According to PBEsol, LaAlGe (I41md) (+2.4% biaxial strain in the (001) plane) has a lattice parameter a of 4.413 angstrom, a cell parameter along the c axis of 14.53 angstrom, a crystal density of 5.598 g/cm3, a nearest-neighbor distance averaged over all atoms of 2.719 angstrom, a smallest first-neighbour distance of aluminum of 2.452 angstrom and a maximum distance from Al to its first-shell neighbors of 2.503 angstrom. In experiments on unstrained LaAlGe (tetragonal, ordered alpha-ThSi2 derivative, I41md), a = 4.339, c = 14.821 Å (single crystal, 300 K, powder XRD).
At the PBEsol level, Sc2AlN3 (P-3m1) shows a lattice parameter a of 3.078 angstrom, a cell parameter along the c axis of 7.485 angstrom, a crystal density of 4.296 g/cm3, a nearest-neighbor distance averaged over all atoms of 2.155 angstrom, a smallest first-neighbour distance of scandium of 2.206 angstrom and a maximum distance from Sc to its first-shell neighbors of 2.208 angstrom.
At the PBEsol level, AlSrGeH (P3m1) (+1% biaxial strain in the (0001) plane) shows a lattice parameter a of 4.272 angstrom, a cell parameter along the c axis of 4.797 angstrom, a crystal density of 4.122 g/cm3, a nearest-neighbor distance averaged over all atoms of 2.132 angstrom, a smallest first-neighbour distance of strontium of 2.506 angstrom and a maximum distance from Sr to its first-shell neighbors of 2.506 angstrom. In the lab, unstrained AlSrGeH (P3m1) shows a = 4.244 Å (powder diffraction).
According to PBEsol, PbTiO3 (lead titanate) (P4mm) (+3% biaxial strain in the (001) plane) has a lattice parameter a of 3.988 angstrom, a cell parameter along the c axis of 3.960 angstrom, a crystal density of 7.990 g/cm3, a nearest-neighbor distance averaged over all atoms of 2.028 angstrom, a smallest first-neighbour distance of lead of 2.549 angstrom and a maximum distance from Pb to its first-shell neighbors of 2.842 angstrom. As measured, unstrained PbTiO3 (P4mm) has a density of 7.9 g/cm³ (single crystal). As measured, unstrained PbTiO3 (P4mm) has a = 3.901, c = 4.15 Å (300 K, synchrotron powder XRD).
At the PBEsol level, rorisite (CaFCl) (P4/nmm) (at 4 GPa) shows a lattice parameter a of 3.782 angstrom, a cell parameter along the c axis of 6.587 angstrom, a crystal density of 3.331 g/cm3, a nearest-neighbor distance averaged over all atoms of 2.494 angstrom, a smallest first-neighbour distance of calcium of 2.303 angstrom and a maximum distance from Ca to its first-shell neighbors of 2.303 angstrom. Experimentally, CaFCl (rorisite, P4/nmm) at ambient pressure has a = 3.89, c = 6.81 Å.
At the r2SCAN level, KO3Cl phase II (R3m) shows a lattice parameter a of 5.747 angstrom, a crystal density of 2.558 g/cm3, a nearest-neighbor distance averaged over all atoms of 1.769 angstrom and a mean interatomic distance between chlorine and its 3 nearest neighbouring atoms of 1.495 angstrom. Experimentally, KO3Cl (P21/m) has a density of 2.3 g/cm³ (298 K).
At the r2SCAN level, Pt2Mo (Immm) shows a lattice parameter a of 2.760 angstrom, a unit-cell parameter b of 3.961 angstrom, a cell parameter along the c axis of 8.314 angstrom, a crystal density of 17.76 g/cm3 and a nearest-neighbor distance averaged over all atoms of 2.731 angstrom. Measurements on it find a = 2.765, b = 3.938, c = 8.296 Å (diffraction, on the paper's own axes).
According to PBEsol, InAl2P2Sb (I-4m2) has a lattice parameter a of 4.120 angstrom, a cell parameter along the c axis of 17.54 angstrom, a crystal density of 3.934 g/cm3 and a nearest-neighbor distance averaged over all atoms of 2.472 angstrom.
At the PBEsol level, ceria (CeO2) (Fm-3m) (-1% uniaxial strain along [111]) shows a lattice parameter a of 5.393 angstrom, a crystal density of 7.289 g/cm3, a nearest-neighbor distance averaged over all atoms of 2.317 angstrom, a smallest first-neighbour distance of cerium of 2.317 angstrom, a maximum distance from Ce to its first-shell neighbors of 2.341 angstrom and a mean strain normal to the load axis of 0.368 %. When unstrained CeO2 (Fm-3m) is measured, the density is 7.22 g/cm³. When unstrained CeO2 (fluorite, Fm-3m) is measured, a = 5.411 Å (powder, after six TPR/OSC redox cycles, XRD).
At the PBEsol level, NaN3 (R-3m) shows a lattice parameter a of 3.636 angstrom, a cell parameter along the c axis of 15.26 angstrom, a crystal density of 1.853 g/cm3, a nearest-neighbor distance averaged over all atoms of 1.512 angstrom, a smallest first-neighbour distance of sodium of 2.502 angstrom and a maximum distance from Na to its first-shell neighbors of 2.502 angstrom. Experiment gives it a = 3.637, c = 15.209 Å (CsCl2I type) and a density of 1.846 g/cm³ (hexagonal, 293 K).
At the PBEsol level, InGaAlP3 (P3m1) shows a lattice parameter a of 3.952 angstrom, a cell parameter along the c axis of 9.725 angstrom, a crystal density of 3.844 g/cm3 and a nearest-neighbor distance averaged over all atoms of 2.387 angstrom.
According to PBEsol, rutile-type iridium oxide has a lattice parameter a of 4.485 angstrom, a cell parameter along the c axis of 3.165 angstrom, a crystal density of 11.70 g/cm3 and a nearest-neighbor distance averaged over all atoms of 1.959 angstrom. When IrO2 (P42/mnm) is measured, a = 4.49, c = 3.14 Å (rutile) and the density is 11.66 g/cm³ (tetragonal).
According to r2SCAN, CuScS2 (P3m1) has a lattice parameter a of 3.737 angstrom, a cell parameter along the c axis of 6.005 angstrom, a crystal density of 3.948 g/cm3 and a nearest-neighbor distance averaged over all atoms of 2.344 angstrom. In experiments on it, a = 3.729, c = 6.099 Å (trigonal).
According to PBEsol, B3N2As (I-4m2) has a lattice parameter a of 2.832 angstrom, a cell parameter along the c axis of 12.14 angstrom, a crystal density of 4.616 g/cm3 and a nearest-neighbor distance averaged over all atoms of 1.699 angstrom.
According to r2SCAN, face-centered cubic strontium has a lattice parameter a of 6.101 angstrom, a crystal density of 2.563 g/cm3, a nearest-neighbor distance averaged over all atoms of 4.314 angstrom and a mean interatomic distance between strontium and its 12 nearest neighbouring atoms of 4.314 angstrom. When Sr (Fm-3m) is measured, a = 6.087 Å (cubic) and the density is 2540 kg/m³ (293 K).
According to PBEsol, GaAuLi2 (F-43m) has a lattice parameter a of 6.138 angstrom, a crystal density of 8.060 g/cm3 and a nearest-neighbor distance averaged over all atoms of 2.658 angstrom. As measured, it has a = 6.188 Å (diffraction).
At the PBEsol level, MoWGeSi3 (P4mm) shows a lattice parameter a of 3.222 angstrom, a cell parameter along the c axis of 7.916 angstrom, a crystal density of 8.826 g/cm3 and a nearest-neighbor distance averaged over all atoms of 2.598 angstrom.
At the PBEsol level, CrB-type nickel monoboride (-1.6% biaxial strain in the (100) plane) shows a lattice parameter a of 2.950 angstrom, a unit-cell parameter b of 7.185 angstrom, a cell parameter along the c axis of 2.920 angstrom, a crystal density of 7.459 g/cm3, a nearest-neighbor distance averaged over all atoms of 1.904 angstrom and a smallest first-neighbour distance of boron of 1.763 angstrom. Experimentally, NiB (oC8, Cmcm) has a = 2.93 Å (on the paper's own axes). Experimentally, unstrained NiB (CrB type, Cmcm) has a density of 7.13 g/cm³.
According to PBEsol, AlGaP2 (P-4m2) (-1% biaxial strain in the (001) plane) has a lattice parameter a of 3.818 angstrom, a cell parameter along the c axis of 5.499 angstrom, a crystal density of 3.286 g/cm3, a nearest-neighbor distance averaged over all atoms of 2.352 angstrom, a smallest first-neighbour distance of gallium of 2.351 angstrom and a maximum distance from Ga to its first-shell neighbors of 2.351 angstrom.
According to PBEsol, MoTiN (I4_1md) has a lattice parameter a of 4.187 angstrom, a cell parameter along the c axis of 8.088 angstrom, a crystal density of 7.393 g/cm3 and a nearest-neighbor distance averaged over all atoms of 2.036 angstrom.
According to PBEsol, nickeline (nickel arsenide) (P6_3/mmc) (-0.75% uniaxial strain along [0001]) has a lattice parameter a of 3.608 angstrom, a cell parameter along the c axis of 4.904 angstrom, a crystal density of 8.025 g/cm3, a nearest-neighbor distance averaged over all atoms of 2.417 angstrom, a smallest first-neighbour distance of nickel of 2.417 angstrom and a maximum distance from Ni to its first-shell neighbors of 2.452 angstrom. Experimentally, unstrained NiAs (NiAs type (B8), P63/mmc) has a = 3.62, c = 5.05 Å. Experimentally, unstrained NiAs (niccolite, P63/mmc) has a density of 7.5 g/cm³ (specific gravity of natural mineral).
At the PBEsol level, LaScO3 (lanthanum scandate) (P-6m2) shows a lattice parameter a of 5.940 angstrom, a cell parameter along the c axis of 2.993 angstrom, a crystal density of 4.210 g/cm3, a nearest-neighbor distance averaged over all atoms of 2.208 angstrom, a smallest first-neighbour distance of lanthanum of 2.395 angstrom and a maximum distance from La to its first-shell neighbors of 2.395 angstrom. In experiments on LaScO3 (perovskite, Pnma), the density is 5.786 g/cm³ (from unit-cell volume).
At the PBEsol level, NbSiAs (P4/nmm) shows a lattice parameter a of 3.474 angstrom, a cell parameter along the c axis of 7.878 angstrom, a crystal density of 6.841 g/cm3, a nearest-neighbor distance averaged over all atoms of 2.594 angstrom, a smallest first-neighbour distance of arsenic of 2.673 angstrom and a maximum distance from As to its first-shell neighbors of 3.025 angstrom. Experiment gives it a = 3.491, c = 7.899 Å.
According to PBEsol, rock-salt lead selenide (Fm-3m) has a lattice parameter a of 6.106 angstrom, a crystal density of 8.348 g/cm3, a nearest-neighbor distance averaged over all atoms of 3.053 angstrom and a mean interatomic distance between lead and its 6 nearest neighbouring atoms of 3.053 angstrom. Experimentally, it has a = 6.117 Å (NaCl type, 300 K) and a density of 8.1 g/cm³ (clausthalite, cubic, single crystal).
At the PBEsol level, A15 trichromium silicide shows a lattice parameter a of 4.464 angstrom, a crystal density of 6.872 g/cm3 and a nearest-neighbor distance averaged over all atoms of 2.298 angstrom. Experiment gives Cr3Si (Pm-3n) a = 4.56 Å and a density of 6.5 g/cm³ (A15).
According to PBEsol, rock-salt scandium phosphide (at 16 GPa) has a lattice parameter a of 5.040 angstrom, a crystal density of 3.939 g/cm3, a nearest-neighbor distance averaged over all atoms of 2.520 angstrom, a smallest first-neighbour distance of phosphorus of 2.520 angstrom, a maximum distance from P to its first-shell neighbors of 2.520 angstrom and a (V − V0)/V0 of -11.51 %. Experimentally, ScP (Fm-3m) at ambient pressure has a = 5.312 Å (X-ray diffraction) and a density of 3.28 g/cm³ (X-ray).
At the PBEsol level, rock-salt hafnium carbide shows a lattice parameter a of 4.605 angstrom, a crystal density of 12.96 g/cm3, a nearest-neighbor distance averaged over all atoms of 2.303 angstrom, a smallest first-neighbour distance of carbon of 2.303 angstrom and a maximum distance from C to its first-shell neighbors of 2.303 angstrom. In experiments on HfC (Fm-3m), a = 4.64 Å and the density is 12.3 g/cm³ (cubic, 293 K).
According to PBEsol, tetragonal rutile tin dioxide (-1.5% biaxial strain in the (001) plane) has a lattice parameter a of 4.701 angstrom, a cell parameter along the c axis of 3.253 angstrom, a crystal density of 6.961 g/cm3, a nearest-neighbor distance averaged over all atoms of 2.038 angstrom, a smallest first-neighbour distance of tin of 2.038 angstrom and a maximum distance from Sn to its first-shell neighbors of 2.074 angstrom. Experiment gives unstrained SnO2 (tetragonal, P42/mnm) a = 4.738, c = 3.187 Å and a density of 6950 kg/m³, or 6.95 g/cm³ (293 K).
According to PBEsol, AgAl (P-3m1) has a lattice parameter a of 2.903 angstrom, a cell parameter along the c axis of 8.942 angstrom, a crystal density of 6.864 g/cm3 and a nearest-neighbor distance averaged over all atoms of 2.738 angstrom.
According to PBEsol, rock-salt TiC (Fm-3m) (at 12 GPa) has a lattice parameter a of 4.234 angstrom, a crystal density of 5.240 g/cm3, a nearest-neighbor distance averaged over all atoms of 2.117 angstrom, a smallest first-neighbour distance of carbon of 2.117 angstrom, a maximum distance from C to its first-shell neighbors of 2.117 angstrom and a (V − V0)/V0 of -4.051 %. In experiments on TiC (Fm-3m) at ambient pressure, a = 4.31 Å (recommended value from several X-ray determinations). In experiments on TiC (cubic, Fm-3m) at ambient pressure, the density is 4.93 g/cm³ (293 K).
At the PBEsol level, NbW2 (I4/mmm) shows a lattice parameter a of 3.185 angstrom, a cell parameter along the c axis of 9.594 angstrom, a crystal density of 15.72 g/cm3 and a nearest-neighbor distance averaged over all atoms of 2.744 angstrom.
At the PBEsol level, AlInN2 (R3m) (-0.8% biaxial strain in the (0001) plane) shows a lattice parameter a of 3.275 angstrom, a cell parameter along the c axis of 16.46 angstrom, a crystal density of 5.534 g/cm3, a nearest-neighbor distance averaged over all atoms of 1.946 angstrom, a smallest first-neighbour distance of nitrogen of 1.859 angstrom and a maximum distance from N to its first-shell neighbors of 2.171 angstrom.